DFT results

Within r2SCAN, Ti2VSnSe8 (P-3m1) is found to have a computed bandgap energy of 0.00 eV.
Within LDA, Mg2ZnO3 (P3m1) (-0.8% biaxial strain in the (0001) plane) is found to have a V/N of 11.4 A^3/atom.
GaP (P-6m2) was studied in PBE+SOC, where its average DOS within approximately ±0.2 eV of the Fermi level equals 0.426 states/eV per atom, its mean magnitude of the group velocity on the Fermi surface equals 10.24 10⁵ m/s and its E − EZB equals 523.6 meV atom⁻¹.
trigonal PtSn3Se8 (#164) was studied in rev-vdW-DF2, where its lattice constant a equals 3.848 Å, its unit-cell parameter c equals 23.10 Å, its volumetric mass density equals 6.633 g/cm^3, its mean nearest-neighbor separation equals 2.695 Å, its smallest first-neighbour distance of selenium equals 2.552 Å and its maximum first-shell bond length around selenium equals 2.749 Å.
Within LDA, trigonal WTaN2 (#156) (+4.5% (0001) biaxial strain, out-of-plane dimension fixed) is found to have a computed bandgap energy of 0.00 eV.
In experiments on Ir (Fm-3m), the shear modulus is 220.41 GPa (298 K, average of experimental values), the Young's modulus is 520 GPa (291 K), the C11 is 580 GPa (single crystal, 300 K) and the C12 is 242 GPa (fcc, 298 K). fcc Ir (#225) was studied in PBE, where its average DOS within approximately ±0.2 eV of the Fermi level equals 0.951 states/eV per atom, its mean magnitude of the group velocity on the Fermi surface equals 7.674 10⁵ m/s, its G_VRH equals 221.0 GPa, its Young's modulus E in the Hill approximation equals 547.9 GPa, its elastic stiffness c11 equals 585.2 GPa and its elastic stiffness c12 equals 233.6 GPa.
YSc2Al2Sb5 (R3m) was studied in MACE-MPA-0 (machine-learned potential) (remark: without LO-TO splitting), where its highest phonon wavenumber at q = 0 (without LO–TO splitting) equals 206 1/cm.
Within MACE-MPA-0 (machine-learned potential), monoclinic GaAlPSb (#6) is found to have a formation enthalpy of -0.31 eV atom⁻¹.
Within PBE, trigonal PbSbAsO6 (#149) (remark: without LO-TO splitting) is found to have a highest phonon wavenumber at q = 0 (without LO–TO splitting) of 654 1/cm.
hexagonal ZrMoN2 (#194) was studied in MACE-MPA-0 (machine-learned potential), where its G_VRH equals 131.9 GPa, its Young's modulus E in the Hill approximation equals 349.1 GPa, its elastic stiffness c11 equals 506.3 GPa, its elastic stiffness c12 equals 229.6 GPa, its elastic stiffness c13 equals 234.6 GPa and its elastic stiffness c33 equals 560.5 GPa.
Within r2SCAN, La3Pb (Pm-3m) is found to have a V/N of 32.8 A^3/atom.
Measurements on Na3Sb (P63/mmc) find a band gap of 1.1 eV (hexagonal, Na3As type, n-type). Within LDA, hexagonal Na3Sb (P63/mmc) is found to have a computed bandgap energy of 0.50 eV.
cubic Zn2IrLi (#225) was studied in MACE-MPA-0 (machine-learned potential), where its V/N equals 13.9 A^3/atom.
Within PBE, monoclinic NiPtIr2Ge4 (#6) is found to have a V/N of 15.7 A^3/atom.
tetragonal VTaSe5 (#107) (8 GPa) was studied in PBEsol, where its average DOS within approximately ±0.2 eV of the Fermi level equals 0.558 states/eV per atom.
trigonal Al3P2As (#156) was studied in PBEsol, where its computed minimum vertical band gap equals 2.372 eV.
monoclinic Ni3Fe2Mn (#10) was studied in r2SCAN, where its average DOS within approximately ±0.2 eV of the Fermi level equals 0.639 states/eV per atom, its spin polarization ratio near the Fermi energy equals -51.41 % and its maximum atom-resolved spin moment equals 3.614 μB.
Within PET-OMat-S (machine-learned potential), trigonal Ga3CuCo (#156) is found to have an elastic stiffness c44 of 54.63 GPa, a Poisson's ratio νH in the Hill approximation of 0.274, an isotropic aggregate VP of 4.996 km s⁻¹, a transverse wave speed cT in a polycrystalline solid of 2.790 km s⁻¹ and a Debye characteristic temperature from elastic data of 378.9 K.
TaWCo3Cu (R3m) was studied in EAM (force field), where its lowest zone-center optical phonon frequency (negative if imaginary) equals 64.56 1/cm.
orthorhombic TaNb2GeO8 (#25) (8 GPa) was studied in PBE, where its average DOS within approximately ±0.4 eV of the Fermi level equals 0.378 states/eV per atom.
rhombohedral SnSi4Ge5 (#160) (-2.25% (0001) biaxial strain, out-of-plane dimension fixed) was studied in PBE, where its average DOS within approximately ±0.2 eV of the Fermi level equals 0.082 states/eV per atom.
Within LDA, tetragonal NaKSe (#129) (using the NaAgSe cell parameters) is found to have an elastic stiffness c11 of 85.46 GPa, an elastic stiffness c12 of 67.44 GPa, an elastic stiffness c13 of 69.08 GPa, an elastic stiffness c33 of 86.65 GPa and an elastic stiffness c44 of -0.89 GPa.
HfTi3Se8 (P-43m) was studied in PET-OMAD-S (machine-learned potential), where its V/N equals 21.1 A^3/atom.
When BaTiO3 (Pm-3m) is measured, the volume is 12.89 Å³/atom (diffraction). cubic BaTiO3 (Pm-3m) was studied in PW91, where its V/N equals 13.0 A^3/atom.
Ba2BiNbO6 (P4/mmm) (at 7.5 GPa) was studied in PBEsol, where its V/N equals 14.8 A^3/atom.
Within MACE-MPA-0 (machine-learned potential), CdZnO2 (P4/nmm) (remark: doubtful: it includes the strain energy of another functional's geometry) is found to have a formation enthalpy of -0.97 eV atom⁻¹.
Within PBEsol, hexagonal HfSiC2 (#186) ((0001) plane strained biaxially by +0.8%) is found to have a relative change in the (0001) interplanar spacing of -0.754 %.
HfMo2Si6 (C222) was studied in PET-OMAD-S (machine-learned potential), where its V/N equals 14.0 A^3/atom.
In experiments on In (I4/mmm), the volume is 26.02 Å³/atom (diffraction). cubic In (#229) was studied in r2SCAN, where its V/N equals 26.3 A^3/atom.
tetragonal ZrCo2Si2 (#139) was studied in PBEsol, where its formation enthalpy equals -0.89 eV atom⁻¹.
Within PET-OMAD-S (machine-learned potential), tetragonal CrZr10Sb5 (#97) (+2% [110] uniaxial strain) is found to have a V/N of 21.2 A^3/atom.
Within mBJ, BaSrZr2O6 (P4/mmm) is found to have a computed bandgap energy of 4.27 eV.